We ran r²SCAN on SrY2S4 (strontium yttrium sulfide) (P2/m, #10) and found that its formation energy from the elements is -2.43 eV per atom.

When Cu2SnSTe2 (P3m1, #156) is calculated with MACE-MPA-0 (machine-learned potential), the formation energy from the elements is -0.10 eV per atom.

We ran PET-OMat-S (machine-learned potential) on MgPb3S4 (magnesium lead sulfide) (C2/m, #12) and found that its formation energy from the elements is -0.73 eV per atom.

When Cs2TeCl4Br2 (I4/mmm) is calculated with r²SCAN, the formation energy from the elements is -1.47 eV per atom.

We ran r²SCAN on CaAl2Sb2 (calcium aluminum antimonide) (R-3m, #166) and found that its formation energy from the elements is -0.53 eV per atom.

We ran HSE on InB2N2As (Fmm2, #42) (remark: doubtful: it includes the strain energy of another functional's geometry) and found that its formation energy from the elements is -0.20 eV per atom.

We ran PET-OMat-S (machine-learned potential) on SnZn2SeS2 (C2/m, #12) and found that its formation energy from the elements is -0.36 eV per atom.

When Ge3Sc2Se2Te4 (R3m, #160) is calculated with r2SCAN+rVV10, the formation energy from the elements is -0.67 eV per atom.

We ran MS0 on Ba2IrScO6 (barium iridium scandium oxide) (Fm-3m, #225) and found that its formation energy from the elements is -2.56 eV per atom.

We ran MACE-MPA-0 (machine-learned potential) on intermetallic BaSrIn2 (R3m, #160) and found that its formation energy from the elements is -0.34 eV per atom.

We ran GGA-PBEsol on LiTiNO (Pmmn, #59) and found that its formation energy from the elements is -2.15 eV per atom.

When C24H16N2 (P21/c, #14) is calculated with r2SCAN+rVV10, the formation energy from the elements is -0.01 eV per atom.

When YRu3B2 (yttrium ruthenium boride) (P6/mmm, #191) is calculated with HSE (remark: doubtful: it includes the strain energy of another functional's geometry), the formation energy from the elements is -0.59 eV per atom.

When TaNb2WSe8 (tantalum niobium tungsten selenide) (P-6m2, #187) is calculated with r2SCAN+rVV10, the formation energy from the elements is -0.86 eV per atom.

We ran r²SCAN on intermetallic HfMn3Mg8 (P3m1, #156) and found that its formation energy from the elements is 0.28 eV per atom.

When NaNbO2 (sodium niobium oxide) (P-6m2, #187) is calculated with HSE, the formation energy from the elements is -2.26 eV per atom.

When Ba2SrCaTe4 (barium strontium calcium telluride) (P2/m, #10) is calculated with r²SCAN, the formation energy from the elements is -2.03 eV per atom.

We ran WC on HfTiO4 (hafnium titanium oxide) (Cmmm, #65) and found that its formation energy from the elements is -3.27 eV per atom. In the lab, HfTiO4 (orthorhombic alpha-PbO2 type, disordered, Pbcn) shows a formation enthalpy of -2034 kJ/mol (powder, 298 K, oxide-melt solution calorimetry with tabulated oxide enthalpies).

When Ni2GeSi (P4/nmm, #129) is calculated with WC (remark: doubtful: it includes the strain energy of another functional's geometry), the formation energy from the elements is -0.37 eV per atom.

When PdPtB (palladium platinum boride) (Cm, #8) is calculated with DFT-LDA (remark: doubtful: it includes the strain energy of another functional's geometry), the formation energy from the elements is -0.26 eV per atom.

When Ti4PbC2Se (P-6m2, #187) is calculated with r²SCAN, the formation energy from the elements is -0.99 eV per atom.

We ran rSCAN on intermetallic Au2InBi2 (P63/mmc, #194) (remark: doubtful: it includes the strain energy of another functional's geometry) and found that its formation energy from the elements is -0.03 eV per atom.

When intermetallic LiHfIrSn (F-43m, #216) is calculated with DFT-LDA, the formation energy from the elements is -0.79 eV per atom.

When MgNa2SnSe4 (I-4) is calculated with r²SCAN, the formation energy from the elements is -1.06 eV per atom.